rhombohedral indium(III) oxide, (11-20) biaxial strain, ε = +0.75% | PBEsol | mean atomic volume 13 Å³/atom [experiment: unstrained In2O3 (R-3c): volume = 12.61 Å³/atom (diffraction)]
strontium telluride (Sr4Te3) in R-3m, under 0.5 GPa pressure | r²SCAN-L | mean atomic volume 40 Å³/atom
Cu3VS2Te2 in Cmm2 | SCAN (remark: doubtful: it includes the strain energy of another functional's geometry) | enthalpy of formation -0.5 eV per atom
tantalum disilicide in Fddd | HSE06 | electronic density of states near the Fermi level (within about 0.2 eV) 0.182 states/eV per atom
intermetallic TiPd2In in P4/mmm | PET-OMAD-S (machine-learned potential) | enthalpy of formation -0.6 eV per atom
Mg2Ge2PSb3 in C2 | r²SCAN+D3(BJ) (remark: doubtful) | total (electronic + ionic) dielectric constant 14
CaC2N2Se2 in C2/c | G0W0+BSE | electron–hole binding energy of the lowest direct excitonic state 1.234 eV | first bright exciton energy E_X 4.539 eV | refractive index n at 589 nm with electron-hole interaction 1.997
intermetallic Nb3Rh in Fm-3m | HSEsol (remark: doubtful) | mean Fermi speed 4.116 10⁵ m/s
Ba4Mg2Sb3As in Cm | mBEEF | enthalpy of formation -1.1 eV per atom
Al5P2AsN2 in I-4m2 | PBEsol | m_h* (harmonic average over directions) 0.447 mₑ | G_VRH 58.98 GPa | VRH-averaged elastic modulus E 151.0 GPa | single-crystal elastic constant C11 205.8 GPa | single-crystal elastic constant C12 71.97 GPa
Co2N in Pnnm | vdW-DF-C09 (remark: without LO-TO splitting) | highest optical phonon frequency at Γ 637 cm^-1
cesium zinc thallium fluoride (CsZnTlF4) in I4mm, uniaxial strain ε = +2% along [001] | r2SCAN | E(ε) − E(0) 0.755 meV per atom | longitudinal stress in uniaxial tension (+) or compression (−) 0.637 GPa
BaMgAu2V2O8 in P-3 | r2SCAN | calculated direct gap E_g,dir 2.486 eV
BaCaPt2N2 in P-4m2 | PET-MAD-S 1.6 (machine-learned potential) | single-crystal elastic constant C44 29.56 GPa | ν_H 0.325 | polycrystalline longitudinal sound velocity 4.332 km s⁻¹ | transverse acoustic velocity v_T in polycrystalline form 2.207 km s⁻¹ | Debye characteristic temperature from elastic data 276.5 K
CoZn in Pm-3m | AM05 | bulk modulus B_0 204 GPa
Mo2BGe in P6_3/mmc | PET-OMat-S (machine-learned potential) | mean atomic volume 14 Å³/atom
intermetallic La4AlGa3 in Cm, (001) biaxial strain, ε = -2% | PBEsol | mean atomic volume 26 Å³/atom
CdGa4Sb4Te in R3m | PBEsol | G_VRH 26.21 GPa | VRH-averaged elastic modulus E 66.66 GPa | single-crystal elastic constant C11 86.84 GPa | single-crystal elastic constant C12 29.71 GPa | single-crystal elastic constant C13 26.89 GPa | single-crystal elastic constant C33 98.08 GPa
Cd4STe3 in Amm2 | GW (G0W0 from r²SCAN) | calculated energy band gap 1.1 eV
lutetium indium tungsten oxide (Lu5InWO12) in P1 | r2SCAN | mean atomic volume 13 Å³/atom
OsSbS in P2_1/c | PET-OMAD-S (machine-learned potential) | bulk modulus B_0 150 GPa
tantalum copper silicide (TaCuSi2) in P4/nmm, in the HfCuSi2 lattice | PBEsol (remark: without LO-TO splitting) | highest optical phonon frequency at Γ 337 cm^-1
Cd4MgSe2Te3 in R3m | PET-MAD-S 1.6+D3(BJ) (machine-learned potential) | mean atomic volume 32 Å³/atom
beryllium manganese telluride (BeMn3Te4) in P3m1 | HSE06 (remark: not the ground state) | calculated energy band gap 1.6 eV
intermetallic ScHfZr3 in Cm, +2.4% biaxial (001) strain at constant perpendicular cell length | PET-OMat-S (machine-learned potential) (remark: without LO-TO splitting) | highest optical phonon frequency at Γ 170 cm^-1
intermetallic Sc3Zn2Ga in P-3m1 | HSE06 | mean atomic volume 19 Å³/atom
Mg2Si2P3Sb in C2 | PBEsol | effective mass of electrons 0.30 mₑ
ScGaAlN3 in P3m1, +1.5% biaxial strain in the (0001) plane, other dimensions held | HSE06 | calculated energy band gap 2.5 eV
Ti3Sn in Pm-3m, +1.6% biaxial strain in the (001) plane | r2SCAN | electronic density of states near the Fermi level (within about 0.2 eV) 1.259 states/eV per atom | mean Fermi speed 2.074 10⁵ m/s | E(ε) − E(0) 2.523 meV per atom | average in-plane stress (tensile positive) 1.115 GPa
V2MoS5Te in P3m1, in the W2MoS5Te lattice | N12 | net magnetization 0.2 Bohr magnetons per atom
intermetallic HfPtPdZn in I-4m2 | PBEsol | single-crystal elastic constant C13 167.5 GPa | single-crystal elastic constant C33 278.7 GPa | single-crystal elastic constant C44 77.16 GPa | ν_H 0.368
InSbGeTe4 in R3m, (0001) biaxial strain, ε = -1% | rVV10 (remark: doubtful: the gap is so narrow that the bands may be crossed or inverted) | calculated direct gap E_g,dir 0.694 eV